Simulation summary

Calculations on Ni₄Zr₃Ge₂Si₂ in No. 71 (biaxially strained by +3% in the (010) plane) with GGA-PBEsol yield a volume of 14.8 Å³/atom.
Calculations on MnP-type MoAs in Pnma (+2% biaxial strain in the (001) plane) with HSE yield a volume of 16.3 Å³/atom.
Calculations on Pb₂TeS in No. 123 with optB88-vdW yield a volume of 31.4 Å³/atom.
With MACE-MPA-0 (machine-learned potential), we obtain for Sn₂Eu₃Se₂Te₃ in No. 12 a volume of 32.2 Å³/atom.
With r²SCAN, we obtain for Ge₃O₄ in No. 55 a volume of 13.0 Å³/atom.
Calculations on C₆H₆BIO₂ in No. 2 (under 1.5 GPa) with HSE06+D3 yield a volume of 10.8 Å³/atom. Experiment gives C6H6BIO2 (P-1) at ambient pressure a volume of 12.37 Å³/atom (193 K, diffraction).
Calculations on xenon (Xe) in No. 194 (under 4 GPa) with r2SCAN+D3(BJ) yield a volume of 42.1 Å³/atom.
With PET-OMat-S (machine-learned potential), we obtain for C11b Pd₂Hf a volume of 17.1 Å³/atom.
With SevenNet-0 (machine-learned potential), we obtain for manganese aluminium boride MAB phase (biaxially strained by +1.2% in the (100) plane) a volume of 9.2 Å³/atom. Experimentally, unstrained Mn2AlB2 (Cmmm) has a volume of 9.35 Å³/atom (diffraction).
With HSE, we obtain for Ni₂MgO₃ in No. 71 (remark: not the ground state) a volume of 9.2 Å³/atom.
Calculations on Cu₂Ag₂Pd₃ in No. 12 with GGA-PBEsol yield a volume of 14.3 Å³/atom.
With GGA-PBEsol, we obtain for Pt₂Fe in No. 141 (remark: not the ground state) a volume of 14.0 Å³/atom.
With GGA-PBEsol, we obtain for Ni₂LaGe in No. 63 (biaxially strained by -0.8% in the (001) plane) a volume of 17.3 Å³/atom.
Calculations on NiPdSrSi₅ in No. 44 with GGA-PBEsol yield a volume of 16.3 Å³/atom.
With PET-OMat-S (machine-learned potential), we obtain for Ir₃Ru₇ in No. 187 a volume of 14.0 Å³/atom.
Calculations on Ni₃PtSi₂ in No. 187 (under 4.5 GPa) with SevenNet-0 (machine-learned potential) yield a volume of 11.9 Å³/atom.